Experiment gives NiAs2 (Pnnm) a volume of 16.29 Å³/atom (diffraction). Calculations on rammelsbergite (nickel diarsenide) with PBE yield an atomic volume of 17 Å^3/atom.
With PBEsol, we obtain for HfZr2O6 (I4/mmm, tetragonal) an atomic volume of 11 Å^3/atom.
With PET-OMat-S (machine-learned potential), we obtain for B4SbAs2P (P-42m) an atomic volume of 14 Å^3/atom.
With SevenNet-l3i5 (machine-learned potential), we obtain for Ba2SrTi3O9 (P4/mmm, tetragonal) an atomic volume of 13 Å^3/atom.
As measured, AgTlSe2 (P-31m) has a volume of 28.01 Å³/atom (diffraction). Calculations on AgTlSe2 (I-4m2, tetragonal) with PBEsol yield an atomic volume of 24 Å^3/atom.
When Sb (Fm-3m) is measured, the volume is 24.49 Å³/atom (diffraction). With PBEsol, we obtain for fcc antimony (Fm-3m, cubic) (remark: doubtful) an atomic volume of 26 Å^3/atom.
With PBEsol, we obtain for SrGa2 (P6/mmm) (-3% uniaxial strain along [1-100]) an atomic volume of 25 Å^3/atom.
With PBEsol, we obtain for In3AlP2As2 (Cm, monoclinic) (+1% isotropic strain within the (001) plane) an atomic volume of 26 Å^3/atom.
Experiment gives NaBeAs (P63/mmc) a volume of 18.85 Å³/atom (diffraction). Calculations on NaBeAs (P63/mmc) with revPBE yield an atomic volume of 20 Å^3/atom.
As measured, RuP2 (Pnnm) at ambient pressure has a volume of 14.42 Å³/atom (diffraction). With PBEsol, we obtain for marcasite-type ruthenium diphosphide (at p = 8 GPa) an atomic volume of 14 Å^3/atom.
With PBEsol, we obtain for PtAl3 (R-3m, rhombohedral) an atomic volume of 16 Å^3/atom.
Calculations on WMo4As3P2 (Cm, monoclinic) (-1% isotropic strain within the (010) plane) with PBE yield an atomic volume of 15 Å^3/atom.
With PBE, we obtain for gallium antimonide an atomic volume of 30 Å^3/atom.
With PET-MAD-S 1.6 (machine-learned potential), we obtain for ordered Ge0.9Si0.1 (R3m, rhombohedral) (-1.5% isotropic strain within the (10-10) plane) an atomic volume of 22 Å^3/atom.
Calculations on Ta2HfC3 (Immm, orthorhombic) with r2SCAN yield an atomic volume of 12 Å^3/atom.
Calculations on ordered Zr0.5Ti0.5As (P3m1, trigonal) (P3m1 site ordering, fraction of unlike pairs = 32%) with PET-OMat-S (machine-learned potential) yield an atomic volume of 19 Å^3/atom.
With PBEsol, we obtain for ordered Sn0.5Si0.5O2 (Cmmm, orthorhombic) (-1% isotropic strain within the (001) plane) an atomic volume of 10 Å^3/atom.
With MACE-MPA-0 (machine-learned potential), we obtain for Ba2HgZnO4 (P2, monoclinic) an atomic volume of 19 Å^3/atom.
With LDA, we obtain for RuPt2NiSi2 (R-3m, rhombohedral) (at p = 20 GPa) an atomic volume of 12 Å^3/atom.
With MS2, we obtain for GaAl2P2N (P3m1, trigonal) an atomic volume of 17 Å^3/atom.
Calculations on CoNi2Si6 (P-3m1, trigonal) (-3% isotropic strain within the (0001) plane) with r2SCAN+rVV10 yield an atomic volume of 12 Å^3/atom.
Measurements on NbO2 (I41/a) find a volume of 11.68 Å³/atom (diffraction). With PBEsol, we obtain for rutile niobium dioxide an atomic volume of 12 Å^3/atom.
Experiment gives unstrained Ge2N2O (Cmc21) a volume of 13.68 Å³/atom (diffraction). With PET-OMat-S (machine-learned potential), we obtain for Ge2N2O (Cmc21) (+1% uniaxial strain along [010]) an atomic volume of 14 Å^3/atom.
Calculations on Cd5ZnO6 (P-3m1, trigonal) (+3% isotropic strain within the (0001) plane) with CHGNet 0.3.0 (machine-learned potential) yield an atomic volume of 13 Å^3/atom.
Calculations on Hf4N4SO (Cm, monoclinic) with SevenNet-0+D3(BJ) (machine-learned potential) yield an atomic volume of 20 Å^3/atom.
In experiments on CdSnF6 (R-3), the volume is 15.06 Å³/atom (diffraction). Calculations on CdSnF6 (R-3, rhombohedral) with PBE yield an atomic volume of 17 Å^3/atom.
Calculations on Sr2MnFeO6 (Fm-3m) with PBE yield an atomic volume of 12 Å^3/atom.
Calculations on AuLiSe (P4/mmm, tetragonal) with PBEsol yield an atomic volume of 22 Å^3/atom.
As measured, NiMnSb (F-43m) has a volume of 17.35 Å³/atom (diffraction). With PBEsol, we obtain for NiMnSb (I-4m2, tetragonal) (remark: not the ground state) an atomic volume of 17 Å^3/atom.
With MACE-MPA-0 (machine-learned potential), we obtain for Sr5OSe4 (I4/mmm, tetragonal) an atomic volume of 29 Å^3/atom.
With PBEsol, we obtain for InGa2Al2N5 (Cm, monoclinic) (uniaxially strained by +1.6% along [001]) an atomic volume of 12 Å^3/atom.
Calculations on Mo4S6SeTe (Pm) (at 2 GPa) with GFN1-xTB (tight binding) (remark: doubtful: it relaxed to a cell whose proportions differ from the given one's by over 8%) yield an atomic volume of 18 Å^3/atom.